Simulation summary

sigma-phase AlTa₂ (pressure: 5 GPa) was studied in revTPSS, where its DOS within ~0.4 eV of EF equals 0.612 states/eV per atom. Within DFT-PBEsol, ordered RuGe₀.₂₅Si₀.₇₅ (R3, No. 146) ((112̄0) plane strained biaxially by +3.6%, remaining dimensions unchanged) is found to have a strain energy Es of 49.33 meV per atom and an average in-plane stress (tensile positive) of 15.16 GPa. Within DFT-PBEsol, ZrZn2In (P4/mmm) is found to have a D_calc of 7.901 g/cm³, an average nearest-neighbor distance ⟨dNN⟩ of 2.914 Å, an a-axis length of 4.168 Å, a c lattice constant of 4.075 Å and an average In-site bond length (12 nearest neighbors) of 2.925 Å. Within DFT-PBEsol, ZnN2H4Se (P21) is found to have a minimum optical phonon frequency ω_min at the Γ point (imaginary modes negative) of 55.52 1/cm, a mean electronic dielectric constant ε∞ of 4.463 and an orientationally averaged refractive index in the long-wavelength limit of 2.113. In the lab, SiO2 (P42/mnm) at ambient pressure shows an optical gap of 8.75 eV (single crystal, 290 K, optical absorption threshold). Within PBE0@PBE, rutile-type silica (pressure: 4 GPa) is found to have a calculated min. direct gap of 8.654 eV. Within MACE-MPA-0 (machine-learned potential), Zr₂LaKO₆ (Pmm2, No. 25) is found to have a G_Hill of 61.91 GPa and an E_Hill of 160.5 GPa. Within DFT-r2SCAN, ordered CdTe₀.₇₅Se₀.₂₅ (P4̄3m, No. 215) (remark: without LO-TO splitting) is found to have a highest optical phonon frequency at Γ of 162 1/cm. Within DFT-PBE, CdMnPI (P3m1, No. 156) (in the MnNiPI lattice) is found to have a net magnetization of 0.76 μB/atom. Fe₇Ge₄ (P6̄m2, No. 187) was studied in WC, where its net magnetization equals 1.15 μB/atom. Within WC, ordered W₀.₇₅Mo₀.₂₅S₃ (P4mm, No. 99) (remark: doubtful: it includes the strain energy of another functional's geometry) is found to have an E_f of -0.07 eV/atom. Al₂W₂BC (Amm2, No. 38) was studied in DFT-PBE, where its DOS within ~0.2 eV of EF equals 0.335 states/eV per atom. CuLi (Pm3̄m, No. 221) was studied in DFT-PBE, where its DOS within ~0.2 eV of EF equals 0.305 states/eV per atom and its average vF equals 8.106 10⁵ m/s. NiCuNa₂F₆ (P4mm, No. 99) was studied in PBE+U, where its net magnetization equals 0.00 μB/atom. Within DFT-r2SCAN, L12 Cu₃Au (Pm3̄m, No. 221) ((001) plane strained biaxially by +1.6%, remaining dimensions unchanged) is found to have an average nearest-neighbor distance ⟨dNN⟩ of 2.664 Å, a distance from gold to the closest atom in its first coordination shell of 2.664 Å and a d_max from Au to its first coordination shell of 2.685 Å. ordered Zr₀.₅Ti₀.₅Sn (Pmn2₁, No. 31) was studied in DFT-r2SCAN, where its DOS within ~0.2 eV of EF equals 0.371 states/eV per atom. As measured, Gd2O3 (Ia-3) has a band gap of 5.3 eV (approximate). Within DFT-PBE, hexagonal gadolinium oxide (P3̄m1, No. 164) is found to have a calculated energy gap of 2.91 eV.